First-principles data

crystal	space group	case	measured	theory	remark	result
Ta2RuCu	I4/mmm	-	-	DFT-PBEsol	-	bulk modulus 234 GPa
zinc-blende cadmium(II) sulfide	F-43m	-	volume 24.81 Å³/atom (diffraction)	DFT (LDA)	-	volume 23.8 Å³ per atom
Ni3CuIn2	P-6m2	-	-	MACE-MPA-0 (machine-learned potential)	without LO-TO splitting	highest zone-center phonon frequency 237 cm⁻¹
fcc calcium metal	Fm-3m	biaxially strained by +1% in the (111) plane	-	DFT-PBEsol	-	density of states within about 0.2 eV of the Fermi level 1.300 states/eV per atom; mean Fermi velocity 3.713 10⁵ m/s; Drude plasma energy (along c) 4.019 eV; resistivity times mean free path, ρλ (mean over directions) 12.61 10⁻¹⁶ Ω m²; resistivity times mean free path, ρλ (in the basal plane) 12.95 10⁻¹⁶ Ω m²; resistivity times mean free path, ρλ (along c) 11.97 10⁻¹⁶ Ω m²
ordered Sc0.5In0.5N	R3m	-	-	DFT (LDA)	-	hole mass (harmonic mean over directions) 0.919 m_e
LaVBN	P4/nmm	-	-	DFT (r2SCAN)	-	computed band gap 0.00 eV
alpha′-Ag3In	-	biaxially strained by -0.5% in the (001) plane	-	DFT-PBEsol	doubtful: the k-mesh, or the interpolation on it, may be too coarse	energy relative to the unstrained cell -0.350 meV/atom; mean in-plane stress, positive in tension 0.325 GPa
AgAl3	Cmmm	-	-	PET-OMAD-S (machine-learned potential)	-	volume 16.3 Å³ per atom
rutile ruthenium oxide	-	-	volume 10.45 Å³/atom (diffraction)	DFT (LDA)	-	volume 10.1 Å³ per atom
Y2C (yttrium hypocarbide)	R-3m	uniaxially strained by +1.5% along [0001]	-	DFT-PBEsol	-	resistivity times mean free path, ρλ (along c) 36.88 10⁻¹⁶ Ω m²; energy relative to the unstrained cell 1.447 meV/atom; uniaxial stress, positive in tension 1.383 GPa
RbAgCl2	P4/mmm	-	-	PBE0@PBE	-	computed band gap 3.71 eV
TaSiC2	P-6m2	-	-	DFT (r2SCAN)	-	resistivity times mean free path, ρλ (along c) 8.681 10⁻¹⁶ Ω m²
PtCuAl	Imm2	-	-	DFT (LDA)	-	density of states within about 0.2 eV of the Fermi level 0.282 states/eV per atom; mean Fermi velocity 9.339 10⁵ m/s; shear modulus (Hill average) 67.57 GPa; Young's modulus (Hill average) 182.2 GPa; Poisson's ratio (Hill average) 0.348; longitudinal speed of sound in a polycrystal 4.897 km/s
AlB3N4	P-4m2	biaxially strained by -0.75% in the (100) plane	-	GFN1-xTB (tight binding)	-	volume 7.1 Å³ per atom
GaAl2N3	I4/mmm	biaxially strained by -1.5% in the (100) plane	-	DFT-PBEsol	-	lattice constant c 12.16 Å; density 5.409 g/cm³; mean distance to the nearest neighbour 2.005 Å; shortest distance from Ga to its first shell of neighbours 2.045 Å; longest distance from Ga to its first shell of neighbours 2.059 Å; strain normal to the (100) plane 0.555 %
ordered In0.5Ga0.5N	R3m	-	-	DFT-PBE	-	volume 13.9 Å³ per atom
w-indium mononitride	-	under 20 GPa pressure	InN (P63mc) at ambient pressure: a = 3.533, c = 5.693 Å (300 K); InN (hexagonal, P63mc) at ambient pressure: density 6.88 g/cm³ (298 K)	DFT-PBEsol	-	lattice constant a 3.406 Å; lattice constant c 5.471 Å; density 7.783 g/cm³; mean distance to the nearest neighbour 2.072 Å; shortest distance from In to its first shell of neighbours 2.072 Å; longest distance from In to its first shell of neighbours 2.082 Å
ordered Mg0.5Zn0.5S0.5Se0.5	P3m1	biaxially strained by -1.5% in the (0001) plane	-	PBE0@PBE	-	computed smallest direct gap 3.478 eV
HgF2 (mercury difluoride)	Fm-3m	-	-	DFT-PBE	-	Poisson's ratio (Hill average) 0.435; longitudinal speed of sound in a polycrystal 3.417 km/s; transverse speed of sound in a polycrystal 1.158 km/s; elastic Debye temperature 158.9 K
bcc elemental rubidium	-	biaxially strained by -1.6% in the (001) plane	unstrained Rb (bcc, Im-3m): resistivity 13.1 μΩ cm (298 K)	DFT-PBEsol	doubtful: the k-mesh, or the interpolation on it, may be too coarse	resistivity at 300 K 14.6 μΩ cm
BaZn	Pm-3m	-	-	BLYP	-	density of states within about 0.2 eV of the Fermi level 0.669 states/eV per atom; mean Fermi velocity 6.797 10⁵ m/s; Drude plasma energy (mean over directions) 5.074 eV; resistivity times mean free path, ρλ (mean over directions) 13.74 10⁻¹⁶ Ω m²
low quartz (silicon(IV) oxide)	-	+3% (0001) biaxial strain, out-of-plane dimension fixed	-	DFT-PBEsol	-	energy relative to the unstrained cell 4.013 meV/atom; mean in-plane stress, positive in tension 1.904 GPa
Ti2CN	R3m	-	-	DFT-PBEsol	-	volume 12.2 Å³ per atom
ordered Mg0.5Zn0.5F2	I4_1md	-	-	DFT-PBE	-	formation energy -2.90 eV per atom
Rb2HgO2	I4/mmm	lattice parameters set to Cs2HgO2 values	-	GLLB-SC	doubtful	hole mass (harmonic mean over directions) 3.820 m_e
cubic boron monoarsenide	-	biaxially strained by +1.5% in the (001) plane	-	PET-OMAD-S (machine-learned potential)	-	energy relative to the unstrained cell 4.895 meV/atom; mean in-plane stress, positive in tension 3.780 GPa
Li2ZrN2	P-3m1	+1.6% biaxial strain in the (0001) plane	-	DFT (LDA)	-	volume 10.0 Å³ per atom
c-boron nitride	-	+1% (111) biaxial strain, out-of-plane dimension fixed	unstrained BN (zincblende, F-43m): band gap 6.4 eV (300 K, indirect)	GW (G0W0 from PBE)	-	computed band gap 6.01 eV
CaMg3O4	Pm-3m	-	-	PBE+D3	-	computed band gap 3.24 eV
wurtzite ZnS	P63mc	+0.8% uniaxial strain along [0001]	unstrained ZnS (F-43m): transverse speed of sound 2.78 km/s (from the shear modulus and density); unstrained ZnS (phase not stated): Debye temperature 309 K (from elastic constants)	DFT-PBEsol	-	transverse speed of sound in a polycrystal 2.846 km/s; elastic Debye temperature 353.6 K
bcc molybdenum	-	under 10 GPa pressure	Mo (Im-3m) at ambient pressure: volume 15.57 Å³/atom (diffraction)	DFT (r2SCAN)	-	volume 15.1 Å³ per atom
ordered Hg0.5Cd0.5Se0.5Te0.5	Pmm2	-	-	TASK	-	computed smallest direct gap 0.732 eV